Computed values

According to DFT-PBEsol, HgCr$_{2}$O$_{4}$ (I4$_{1}$/amd, no. 141) (under biaxial strain of -3% in the (100) plane) has a largest spin moment on one atom of 2.299 μB, an energy relative to the unstrained cell of 14.16 meV/atom and a mean in-plane stress, positive in tension of -6.667 GPa. Experiment gives HgCr2O4 (Fd-3m) an ordered moment of 1.74 μB (for Cr, assuming a single magnetic phase, at a low temperature, by neutron diffraction, on a polycrystal). According to DFT-HSE06, VCo$_{3}$Se$_{6}$ (R$\bar{3}$, no. 148) has a largest spin moment on one atom of 1.927 μB. At the LAK level, RbKNaCuF$_{6}$ (F$\bar{4}$3m, no. 216) shows a largest spin moment on one atom of 1.194 μB. At the DFT-HSE06 level, Rb$_{2}$FeBr$_{5}$ (I4mm, no. 107) (remark: not the ground state) shows a largest spin moment on one atom of 3.979 μB. At the rev-vdW-DF2 level, ordered NpOI$_{0.25}$Br$_{0.75}$ (I4mm, no. 107) shows a largest spin moment on one atom of 3.909 μB. At the DFT-HSE06 level, Sn$_{2}$NiF$_{6}$ (P$\bar{3}$, no. 147) (ferromagnetic (10$\bar{1}$0) planes stacked antiferromagnetically) shows a largest spin moment on one atom of 1.793 μB. According to HISS, Sr$_{2}$MnGe$_{2}$OS$_{6}$ (P$\bar{4}$2$_{1}$m, no. 113) (FM spin arrangement) has a largest spin moment on one atom of 4.477 μB. According to DFT-PBE, YNi2Al3 (P6/mmm) has a largest spin moment on one atom of 0.000 μB. At the PBEsol+SOC level, H$_{4}$CuO$_{2}$F$_{2}$ (C2/m, no. 12) shows a largest spin moment on one atom of 0.703 μB and a largest orbital moment on one atom, in size of 0.041 μB. When it is measured, the ordered moment is 0.8 μB (for Cu, neutron diffraction). At the rMS-RPBEl level, NaAgBaMnV$_{2}$O$_{8}$ (P3m1, no. 156) shows a largest spin moment on one atom of 4.388 μB. According to DFT-HSE06, Cs4TiVF10 (C2/m) (on the lattice of Rb4TiVF10) has a largest spin moment on one atom of 1.876 μB. According to DFT-HSE06, cubic perovskite TlNiF$_{3}$ (under biaxial strain of +1% in the (110) plane) has a largest spin moment on one atom of 1.802 μB, an energy relative to the unstrained cell of 1.195 meV/atom and a mean in-plane stress, positive in tension of 1.349 GPa. At the TASK level, HfVBr$_{6}$ (P$\bar{3}$1m, no. 162) (parallel spins) shows a largest spin moment on one atom of 2.583 μB. According to PBEsol+SOC, MgCdCoAs$_{2}$O$_{8}$ (P1, no. 1) (under biaxial strain of -0.8% in the (001) plane) has a largest spin moment on one atom of 2.564 μB and a largest orbital moment on one atom, in size of 0.152 μB. According to DFT-PBEsol, KRbNaHoF$_{6}$ (P4/nmm, no. 129) has a largest spin moment on one atom of 3.848 μB and an energy relative to the F-43m order of 50.48 meV/atom. At the DFT-HSE06 level, MnPtSeS$_{3}$ (Cm, no. 8) shows a largest spin moment on one atom of 3.552 μB.